DFT results

Compound	Symmetry	Case	observed	Theory	Result
monoclinic Cr3Se4	C2/m	-	b = 3.607 Å (diffraction, on the paper's own axes), density 5.818 g/cm³ (monoclinic, NiAs-related, X-ray density, X-ray diffraction)	GGA-PBE	length of lattice vector a 13.33 Å; b 3.673 Å; c 6.432 Å; crystallographic density D_x 5.596 g/cm³; mean nearest-neighbour (NN) spacing 2.548 Å; conventional-cell β 117.2 °
Zn2AsBr	R3m	+2.25% strain applied along the [11-20] axis	-	LDA	length of lattice vector a 4.036 Å; c 19.80 Å; crystallographic density D_x 5.011 g/cm³; mean nearest-neighbour (NN) spacing 2.390 Å; minimum first-shell distance around Zn 2.312 Å; d_max from Zn to its first coordination shell 2.358 Å
MgZnO2	R3m	2 GPa	-	GGA-PBEsol	length of lattice vector a 3.219 Å; c 15.63 Å; crystallographic density D_x 4.322 g/cm³; mean nearest-neighbour (NN) spacing 1.960 Å; minimum first-shell distance around Mg 1.955 Å; d_max from Mg to its first coordination shell 1.967 Å
NbWS4	P-3m1	biaxial ε_∥ = -0.75%, (0001) plane	-	PBE+D3(BJ)	length of lattice vector a 3.200 Å; c 24.03 Å; crystallographic density D_x 6.312 g/cm³; mean nearest-neighbour (NN) spacing 2.429 Å; minimum first-shell distance around Nb 2.442 Å; d_max from Nb to its first coordination shell 2.446 Å
Cd2Zn3S4Te	R3m	-	-	GGA-PBE	length of lattice vector a 4.055 Å; c 50.95 Å; crystallographic density D_x 4.646 g/cm³; mean nearest-neighbour (NN) spacing 2.448 Å
Si2GeSn	P3m1	-	-	GGA-PBE	length of lattice vector a 4.120 Å; c 13.55 Å; crystallographic density D_x 4.126 g/cm³; mean nearest-neighbour (NN) spacing 2.457 Å; minimum first-shell distance around Si 2.381 Å; d_max from Si to its first coordination shell 2.567 Å
Fe4SbAs	F-43m	-	-	GGA-PBE	length of lattice vector a 11.23 Å
PtPd5Si3	Amm2	+0.75% uniaxial strain along [001]	-	GGA-PBE	length of lattice vector a 3.566 Å; b 11.17 Å; c 6.576 Å; crystallographic density D_x 10.29 g/cm³; mean nearest-neighbour (NN) spacing 2.472 Å; minimum first-shell distance around Pt 2.407 Å
L10 FeNi	P4/mmm	-1% biaxial strain in the (001) plane	unstrained FeNi (tetrataenite, P4/mmm): a = 2.533, c = 3.582 Å (X-ray diffraction), density 8.28 g/cm³	GGA-PBEsol	length of lattice vector a 2.442 Å; c 3.568 Å; crystallographic density D_x 8.937 g/cm³; mean nearest-neighbour (NN) spacing 2.442 Å; minimum first-shell distance around Fe 2.442 Å; d_max from Fe to its first coordination shell 2.483 Å
SnSiO4	P2	-	-	GGA-PBEsol	length of lattice vector a 5.744 Å; b 5.271 Å; c 8.400 Å; crystallographic density D_x 4.171 g/cm³; mean nearest-neighbour (NN) spacing 1.721 Å; conventional-cell β 98.09 °
Cd2ZnTe3	Cm	+0.5% strain applied along the [001] axis	-	GGA-PBE	length of lattice vector a 23.78 Å; b 4.567 Å; c 7.976 Å; crystallographic density D_x 5.479 g/cm³; mean nearest-neighbour (NN) spacing 2.758 Å; minimum first-shell distance around Zn 2.692 Å
GeBiSbSe4	I-4m2	-	-	LDA	length of lattice vector a 5.674 Å; c 11.21 Å; crystallographic density D_x 6.618 g/cm³; mean nearest-neighbour (NN) spacing 2.783 Å
Co3NiSiGe	Pm	+4.5% biaxial strain in the (010) plane	-	GGA-PBE	length of lattice vector a 5.223 Å; b 3.602 Å; c 7.505 Å; crystallographic density D_x 7.908 g/cm³; mean nearest-neighbour (NN) spacing 2.352 Å; minimum first-shell distance around Si 2.299 Å
PdNiSi2	P2_1/m	-	-	GGA-PBE	length of lattice vector a 5.417 Å; b 3.414 Å; c 5.921 Å; crystallographic density D_x 6.711 g/cm³; mean nearest-neighbour (NN) spacing 2.350 Å; conventional-cell β 90.45 °
ScIn2YN4	P3m1	biaxial ε_∥ = +3%, (11-20) plane	-	r²SCAN	length of lattice vector a 3.710 Å; c 11.29 Å; crystallographic density D_x 5.336 g/cm³; mean nearest-neighbour (NN) spacing 2.168 Å; minimum first-shell distance around In 2.198 Å; d_max from In to its first coordination shell 2.233 Å
Ta2W2Mo	I4mm	+3% biaxial strain in the (001) plane	-	GGA-PBE	length of lattice vector a 3.319 Å; c 15.81 Å; crystallographic density D_x 15.73 g/cm³; mean nearest-neighbour (NN) spacing 2.808 Å; minimum first-shell distance around Ta 2.824 Å; d_max from Ta to its first coordination shell 3.319 Å